AlInSc2N4 (P4mm, #99) | PBEsol | volume: 10.9 Å³ per atom
V2B3 (Cmcm), -1% biaxial strain in the (001) plane | MACE-MPA-0 (machine-learned potential) | volume: 8.2 Å³ per atom; vs expt.: unstrained V2B3 (Cmcm): volume 8.41 Å³/atom (diffraction)
Hg3Cd3Se5Te (P3m1, #156), -1.5% biaxial strain parallel to (10-10) | PET-OMat-S (machine-learned potential) | volume: 30.9 Å³ per atom
Mo2TaSiC4 (P3m1, #156) | HSE12 | volume: 12.0 Å³ per atom
Al3V2Nb (C2/m, #12) | r2SCAN | volume: 15.0 Å³ per atom
Sn2CuBaGe (I4mm, #107) | TM | volume: 23.9 Å³ per atom
Ag3SbTe3 (R3c) | PET-OMAD-S (machine-learned potential) | volume: 27.5 Å³ per atom
K2SeO4 (I4/mmm, #139) | HSE06 | volume: 13.5 Å³ per atom; vs expt.: K2SeO4 (Pnma): volume 17.19 Å³/atom (diffraction)
PbZr4Ge (Imma, #74) | HSE06 | volume: 21.8 Å³ per atom
TaNO (I41md), +1.5% biaxial strain in the (001) plane | PET-OMAD-S (machine-learned potential) | volume: 13.1 Å³ per atom; vs expt.: unstrained TaNO (P21/c): volume 10.66 Å³/atom (diffraction)
EuSi2 (P6/mmm, #191) | PBEsol (remark: not the ground state) | volume: 19.4 Å³ per atom; vs expt.: volume 21.24 Å³/atom (diffraction)
FeN (I4/mmm, #139) | PET-OMat-S (machine-learned potential) | volume: 8.2 Å³ per atom; vs expt.: FeN (F-43m): volume 9.99 Å³/atom (diffraction)
Ge2AsPSe2 (P-1, #2) | vdW-DF3-opt1 | volume: 23.6 Å³ per atom
AlB3P2As2 (P3m1, #156) | GFN1-xTB (tight binding) | volume: 14.5 Å³ per atom
RhMnHf2 (P4/mmm, #123), -1.6% [110] uniaxial strain | SevenNet-l3i5 (machine-learned potential) | volume: 16.9 Å³ per atom
double perovskite CrSr2SbO6 (C2/m, #12) | r2SCAN | volume: 12.2 Å³ per atom
Ag2O3 (Fdd2, #43), -1.5% [001] uniaxial strain | HSE06 | volume: 12.6 Å³ per atom; vs expt.: unstrained Ag2O3 (Fdd2): volume 12.36 Å³/atom (diffraction)
Mg3Cd2S2Te3 (R3m, #160), +1% biaxial strain parallel to (0001) | HSE06 | volume: 30.4 Å³ per atom
Rb4SSe (P4/mmm, #123) | MS-B86bl | volume: 44.3 Å³ per atom
3R-NbS2, -0.5% biaxial strain parallel to (0001) | optB88-vdW | volume: 19.7 Å³ per atom
In6PAs5 (C222, #21) | PET-MAD-S 1.6 (machine-learned potential) | volume: 27.9 Å³ per atom
MgCuPdAu (Pmmm) | rMS-RPBEl | volume: 14.9 Å³ per atom
HgMn3S3Te (Pmm2, #25) | HSE06 (remark: not the ground state) | volume: 25.7 Å³ per atom
RuNbP (F-43m, #216) | PBEsol | volume: 16.1 Å³ per atom
Co6Ti2ZrSc3 (Cmmm, #65) | PET-OMat-S (machine-learned potential) | volume: 14.8 Å³ per atom
CdSc2O4 (R3m, #160) | PBEsol | volume: 13.1 Å³ per atom
Nb4TiTaSi4 (P4/m, #83), +1% biaxial strain parallel to (001) | HSE03 | volume: 15.7 Å³ per atom
Co3ZrB (Pm-3m, #221) | r2SCAN | volume: 11.3 Å³ per atom
Pt2Ta (Cmcm, #63), -0.75% [100] uniaxial strain | HSE06 | volume: 16.0 Å³ per atom; vs expt.: unstrained Pt2Ta (Cmcm): volume 15.90 Å³/atom (diffraction)
LaGaTe2 (Pmc21) | LDA | volume: 27.6 Å³ per atom
hexagonal-diamond Ge (P63/mmc), -3% uniaxial strain along [1-100] | GFN1-xTB (tight binding) | volume: 24.0 Å³ per atom; vs expt.: unstrained Ge (Fd-3m): volume 22.63 Å³/atom (diffraction)
InHgPSe (R3m, #160) | HSEsol | volume: 26.5 Å³ per atom